compound, space group, system, method, remark, result, lab value
t-zirconium oxide, -, "tungsten atom occupying a zirconium lattice site, on 1 of 8 sublattice sites", TPSSh, -, calculated largest energy gap near the Fermi level 2.655 eV; calculated energy of the lowest unoccupied state relative to the highest occupied state 1.866 eV; total magnetic moment per cell 2 Bohr magnetons; maximum spin magnetic moment on a single atom 1.532 Bohr magnetons, "undoped ZrO2 (tetragonal, P42/nmc): band gap 5.8 eV"
InAlN2, Cm, "boron atom occupying an aluminum lattice site (site 2 of 3), on 1 of 8 sublattice sites", evGW@r²SCAN, -, calculated largest energy gap near the Fermi level 2.521 eV; calculated energy of the lowest unoccupied state relative to the highest occupied state 2.521 eV, "Al0.5In0.5N (alloy, wurtzite, P63mc): optical gap 2.56 eV (film, sputtered on sapphire, degenerate n-type 10^20-10^21 cm-3, Burstein-Moss shifted)"
YInSe2, R3m, "neutral yttrium vacancy defect, 28-atom supercell", HSE06 hybrid DFT, -, calculated largest energy gap near the Fermi level 0.806 eV; calculated energy of the lowest unoccupied state relative to the highest occupied state 0.000 eV, -
NaSe2, I-42d, "Te substituting for Se (4-fold site), 1 in 32", DFT-LDA, -, calculated largest energy gap near the Fermi level 1.061 eV; calculated energy of the lowest unoccupied state relative to the highest occupied state 1.061 eV, -
SnGeSi2Se8, C2, "neutral tin vacancy defect, 48-atom supercell", HSE06 hybrid DFT, -, calculated largest energy gap near the Fermi level 1.328 eV; calculated energy of the lowest unoccupied state relative to the highest occupied state 1.328 eV; total magnetic moment per cell 2 Bohr magnetons; maximum spin magnetic moment on a single atom 0.409 Bohr magnetons, -
h-barium titanium oxide, -, "bismuth atom occupying a titanium lattice site (site 1 of 2), on 1 of 6 sublattice sites", BEEF-vdW, -, calculated largest energy gap near the Fermi level 1.079 eV; calculated energy of the lowest unoccupied state relative to the highest occupied state 0.000 eV, "undoped BaTiO3 (phase not stated): band gap 3.41 eV (polycrystal, thermal gap extrapolated to 0 K from high-temperature redox enthalpies, high-temperature equilibrium conductivity)"
Y4Zr3O12, P-1, "hydrogen atom occupying an oxygen lattice site (site 1 of 6), on 1 of 24 sublattice sites", GGA-PBEsol, -, calculated largest energy gap near the Fermi level 3.432 eV; calculated energy of the lowest unoccupied state relative to the highest occupied state 0.469 eV, -
thortveitite-type scandium digermanate, C2/m, "yttrium atom occupying a scandium lattice site, on 1 of 6 sublattice sites", r2SCAN meta-GGA, -, calculated largest energy gap near the Fermi level 4.979 eV; calculated energy of the lowest unoccupied state relative to the highest occupied state 4.979 eV, -
hexagonal lanthanum(III) oxide, -, "scandium atom occupying a lanthanum lattice site, on 1 of 18 sublattice sites", r2SCAN meta-GGA, -, calculated largest energy gap near the Fermi level 4.211 eV; calculated energy of the lowest unoccupied state relative to the highest occupied state 4.211 eV, undoped La2O3 (P-3m1): band gap 5.7 eV
half-Heusler TiPtGe, F-43m, "iron atom occupying a titanium lattice site, on 1 of 8 sublattice sites", HSE06 hybrid DFT, -, calculated largest energy gap near the Fermi level 0.934 eV; calculated energy of the lowest unoccupied state relative to the highest occupied state 0.000 eV; total magnetic moment per cell 4 Bohr magnetons; maximum spin magnetic moment on a single atom 3.673 Bohr magnetons, -
HfSnS2Se2, C2/m, -, HSE06+D3(BJ), -, calculated largest energy gap near the Fermi level 1.412 eV; calculated energy of the lowest unoccupied state relative to the highest occupied state 1.412 eV, -
BaLaAgS3, P2_1/m, "neutral sulfur vacancy defect (6-fold site), 24-atom supercell", MS0, -, calculated largest energy gap near the Fermi level 1.246 eV; calculated energy of the lowest unoccupied state relative to the highest occupied state 1.246 eV, -
Zn3V2O8 (trizinc divanadate), Cmce, -, M06, -, calculated largest energy gap near the Fermi level 5.120 eV; calculated energy of the lowest unoccupied state relative to the highest occupied state 5.120 eV, "band gap 2.96 eV (powder, UV-vis absorption edge with integrating sphere)"
Sr2CaPbSe4, P2/m, "aluminum atom occupying a lead lattice site, on 1 of 4 sublattice sites", HSE06 hybrid DFT, "doubtful: a hybrid seldom loses a moment, so this one has probably kept a false state from its start", calculated largest energy gap near the Fermi level 1.778 eV; calculated energy of the lowest unoccupied state relative to the highest occupied state 0.000 eV; total magnetic moment per cell 0.000 Bohr magnetons; maximum spin magnetic moment on a single atom 0.000 Bohr magnetons, -
TiSnS4, P-3m1, -, mBEEF, -, calculated largest energy gap near the Fermi level 0.680 eV; calculated energy of the lowest unoccupied state relative to the highest occupied state 0.680 eV, -
ZnN6, C2, -, DD-r²SCANH, -, calculated largest energy gap near the Fermi level 6.724 eV; calculated energy of the lowest unoccupied state relative to the highest occupied state 6.724 eV, -
ReO2F3 (rhenium dioxytrifluoride), P2_1/c, "tungsten atom occupying a rhenium lattice site, on 1 of 8 sublattice sites", HSE06 hybrid DFT, doubtful, calculated largest energy gap near the Fermi level 3.261 eV, -
GaAl7P7As, Cm, "germanium atom occupying an aluminum lattice site (site 1 of 7), on 1 of 14 sublattice sites", rev-vdW-DF2, doubtful: the cell isn't fully relaxed, calculated largest energy gap near the Fermi level 0.999 eV; calculated energy of the lowest unoccupied state relative to the highest occupied state 0.000 eV, -
CaHOAt, C2/m, "Se substituting for At, 1 in 8", DD-RSH-CAM, -, calculated largest energy gap near the Fermi level 2.562 eV; calculated energy of the lowest unoccupied state relative to the highest occupied state 0.000 eV, -
MgScNO, P4/mmm, -, SCAN, -, calculated largest energy gap near the Fermi level 1.260 eV; calculated energy of the lowest unoccupied state relative to the highest occupied state 1.260 eV, -
Y6TaNbO14, C2/m, -, DD-PBE0, -, calculated largest energy gap near the Fermi level 5.281 eV; calculated energy of the lowest unoccupied state relative to the highest occupied state 5.281 eV, -
CsCaN3O6, R3, "neutral xenon at an interstitial site, 44-atom supercell", HSE06 hybrid DFT, -, calculated largest energy gap near the Fermi level 4.103 eV; calculated energy of the lowest unoccupied state relative to the highest occupied state 4.103 eV, -
La2Si2O7 (lanthanum pyrosilicate), P1, "sulfur atom occupying an oxygen lattice site (site 1 of 14), on 1 of 28 sublattice sites", r2SCAN meta-GGA, doubtful: the cell isn't fully relaxed, calculated largest energy gap near the Fermi level 4.426 eV; calculated energy of the lowest unoccupied state relative to the highest occupied state 4.426 eV, -
SrLu2O4 (strontium lutetium oxide), Cmcm, "neutral krypton at an interstitial site, 28-atom supercell", HSE06 hybrid DFT, -, calculated largest energy gap near the Fermi level 3.788 eV; calculated energy of the lowest unoccupied state relative to the highest occupied state 3.788 eV, -
beta-trisilicon tetranitride, P6_3/m, -, HISS, -, calculated largest energy gap near the Fermi level 6.692 eV; calculated energy of the lowest unoccupied state relative to the highest occupied state 6.692 eV, Si3N4 (amorphous): band gap 5.0 eV (298 K)
ReSTe, F-43m, -, HSE06 hybrid DFT, -, calculated largest energy gap near the Fermi level 0.600 eV; calculated energy of the lowest unoccupied state relative to the highest occupied state 0.600 eV, -
CsCuS, Cmcm, -, DD-RSH-CAM, -, calculated largest energy gap near the Fermi level 4.295 eV; calculated energy of the lowest unoccupied state relative to the highest occupied state 4.295 eV, -
TiMnO4, P2_1/c, -, DD-RSH-CAM, -, calculated largest energy gap near the Fermi level 2.411 eV; calculated energy of the lowest unoccupied state relative to the highest occupied state 2.411 eV; maximum spin magnetic moment on a single atom 2.912 Bohr magnetons, -
Al4As3Sb, Amm2, "Sn substituting for Sb, 1 in 4", SCAN+rVV10, -, calculated largest energy gap near the Fermi level 0.473 eV; calculated energy of the lowest unoccupied state relative to the highest occupied state 0.000 eV, -
RbK2Ag3Sb2, R-3m, "Au substituting for Ag, 1 in 12", M06-2X, -, calculated largest energy gap near the Fermi level 3.528 eV; calculated energy of the lowest unoccupied state relative to the highest occupied state 3.528 eV, -
MgC2 (magnesium dicarbide), P4_2/mnm, "iron atom occupying a magnesium lattice site, on 1 of 16 sublattice sites", DD-r²SCANH, -, calculated largest energy gap near the Fermi level 3.542 eV; calculated energy of the lowest unoccupied state relative to the highest occupied state 3.542 eV; total magnetic moment per cell 2 Bohr magnetons; maximum spin magnetic moment on a single atom 1.961 Bohr magnetons, -
CaWO4 (calcium tungsten oxide), C2/c, "zirconium atom occupying a calcium lattice site, on 1 of 4 sublattice sites", B1WC, "doubtful: the moment doesn't fit the electron count, so bands are partly filled on this k-mesh", calculated largest energy gap near the Fermi level 3.128 eV; calculated energy of the lowest unoccupied state relative to the highest occupied state 0.000 eV; total magnetic moment per cell 1.5 Bohr magnetons; maximum spin magnetic moment on a single atom 0.735 Bohr magnetons, -